Calculated properties

At the r2SCAN+DMFT at 600 K, paramagnetic level, Pr3Re2N6 (I4/mmm) (remark: 4f moments left out; 4f levels left out) shows a m*/m_DFT from DMFT of 1.09, an electronic specific heat coefficient γ per formula unit from dynamical mean-field theory of 6.6 mJ/(mol K²), an instantaneous local moment (DFT+DMFT) of 1.703 μ_B, a long-lived local magnetic moment (DMFT) of 0.10 μ_B and a paramagnetic DMFT band gap of 0.0 eV. At the r2SCAN+DMFT at 600 K with a fixed double counting level, Ti6AuIn (Pm-3) shows a smaller of the magnetic-ion shares of the valence and conduction band edge states in DMFT, taken as 0 when no gap exists or a wide band sets it of 0.00 %. At the r2SCANh level, SrZn2N2 (P-3m1) shows an average volume per atom of 13.3 Å³ per atom. According to r2SCAN meta-GGA, the (01-14) surface of Y3Zr2N4 (P-3m1) has a work function φ of 2.26 eV. At the r2SCAN meta-GGA level, ZrNi2Al5 (I4/mmm) shows a computed bandgap energy of 0.00 eV. According to r2SCAN meta-GGA, the (112) surface of Fe3Co4Ga (P4/mmm) has a γ_surf of 2.51 J/m2. At the r2SCAN meta-GGA level, MnCo5Ga2 (P4/mmm) (remark: not an altermagnet) shows a maximum spin polarization of the current over all directions of 0.00 %, a largest altermagnetic splitting between spin-up and spin-down bands of 0.00 eV and a mean altermagnetic band splitting of 0.000 eV. At the r2SCAN meta-GGA level, the Ti3GaC2(10-10) surface (P63/mmc) shows a γ_surf of 2.10 J/m2. At the r2SCAN meta-GGA level, ordered Hg0.5Cd0.5Se0.5S0.5 (Cc) shows a net magnetization of 0.00 μ_B/atom. At the r2SCAN meta-GGA level, CuHgSe2 (I-42d) shows a net magnetization of 0.00 μ_B/atom. At the r2SCAN+DMFT at 600 K with a fixed double counting level, CaBe2Ge2-type BaPt2As2 (double counting: fixed, bands: r2scan, kelvin: 600) shows a smaller of the magnetic-ion shares of the valence and conduction band edge states in DMFT, taken as 0 when no gap exists or a wide band sets it of 0.00 %. According to r2SCAN meta-GGA, Ca3Al2Ge2 (Immm) has an E_form of -0.61 eV/atom. According to the RPA on formation and cohesion (on r2SCAN's orbitals), HfZr2N4 (I-42d) (remark: from hcp Zr) has an energy of formation from the elements within the RPA of -1.65 eV/atom. At the r2SCAN meta-GGA level, Sc3MgCo2 (R-3m) shows a G of 36 GPa and an elastic modulus (E) of 92 GPa. According to r2SCAN meta-GGA, HfTi2C (Cmmm) has a ρ of 7.61 g/cm^3, an E_compound − E_competing phases of 77 meV per atom, a cohesive energy of 6.34 eV/atom and a density of states at the Fermi energy of 0.72 per eV per atom. At the r2SCAN+DMFT at 600 K with a fixed double counting, paramagnetic level, LaMn2P2 (I4/mmm) shows a paramagnetic DMFT band gap of 0.0 eV, a maximum DMFT instantaneous local moment √⟨m_z²⟩ of 2.90 μ_B and a long-lived local magnetic moment (DMFT) of 2.36 μ_B. According to r2SCAN meta-GGA, ScIr2O6 (P-31m) has an E_form of -1.60 eV/atom. At the G₀W₀@HSE06 level, thorium oxytelluride (ThOTe) (P4/nmm) shows a lowest direct HSE06+G0W0 bandgap of 2.09 eV and an excess of the smallest direct quasiparticle bandgap over the fundamental one in one-shot GW from HSE06 of 0.00 eV. Measurements on it find an optical gap of 1.45 eV (at an unstated temperature, by optical absorption, on a single crystal). At the diffusion Monte Carlo on cohesion (with LDA's fixed nodes) level, monoclinic lithium metaborate shows a diffusion Monte Carlo cohesive energy of 5.90 eV/atom. At the r2SCAN meta-GGA level, Al2Se3 (Cc) shows a ρ of 3.83 g/cm^3, an E_compound − E_competing phases of -43 meV per atom and a cohesive energy of 3.96 eV/atom. In experiments on Al2Se3 (Cc), the density is 3.91 g/cm³ (monoclinic). In experiments on Al2Se3 (phase not stated), the cohesive energy is 3.93 eV per atom (heats of formation). According to AMSET (on r2SCAN's bands), cesium tetrathiomolybdate (Cs2MoS4) (Pnma) (light: 405, lifetime: 1, gap: G0W0, bands: semilocal) has an electron drift mobility in the PV cell of 3.1 cm² V⁻¹ s⁻¹ and a hole mobility μp in the solar cell of 1.4 cm² V⁻¹ s⁻¹. At the r2SCAN+rVV10 level, zinc-blende CdTe (F-43m) shows an E_form of -0.52 eV/atom. Experiment gives CdTe (F-43m) a formation enthalpy of -100.8 kJ/mol, or -0.5224 eV/atom (cubic, 298 K). According to r2SCAN meta-GGA, the HfNb6Mo2(11-3) surface (C2/m) has a γ_surf of 2.32 J/m2. According to PBEsol+DMFT at 600 K with a fixed double counting, paramagnetic, Sc6Ni2Rh (Immm) has a paramagnetic DMFT band gap of 0.0 eV, a m*/m_DFT from DMFT of 1.04, an electronic specific heat coefficient γ per formula unit from dynamical mean-field theory of 21.9 mJ/(mol K²), a maximum DMFT instantaneous local moment √⟨m_z²⟩ of 1.19 μ_B and a largest dynamically screened local magnetic moment along a single axis in the paramagnetic phase (DMFT) of 0.05 μ_B. According to r2SCAN meta-GGA, Zr2Nb2C3 (R-3m) has a ρ of 7.08 g/cm^3, an E_compound − E_competing phases of 19 meV per atom, a cohesive energy of 7.54 eV/atom and a density of states at the Fermi energy of 0.24 per eV per atom. According to r2SCAN+D4, P4O7Se (P-1) has an average volume per atom of 15.8 Å³ per atom. At the r2SCAN meta-GGA level, ordered Hf0.75Zr0.25N (Pm-3m) shows an average volume per atom of 11.7 Å³ per atom. At the HSE06 hybrid DFT level, RbDy2Ag3Te5 (Cmcm) (remark: 4f levels left out) shows a computed bandgap energy of 1.56 eV. According to r2SCAN meta-GGA, CsSn2(AsO4)3 (R-3c) has a ρ of 4.69 g/cm^3, an E_compound − E_competing phases of -7 meV per atom and a cohesive energy of 4.37 eV/atom. At the derived from r2SCAN and from AFQMC on cohesion (with the RPA's size correction) level, ordered MgSiAs0.5P1.5 (C2) shows a cohesive energy density from auxiliary-field quantum Monte Carlo of 0.175 eV/Å³. At the r2SCAN meta-GGA level, Ti6Ga2P (P-62m) shows an average volume per atom of 15.9 Å³ per atom. According to HSE06 hybrid DFT, BaGa2GeSe6 (P1) has an average volume per atom of 27.6 Å³ per atom.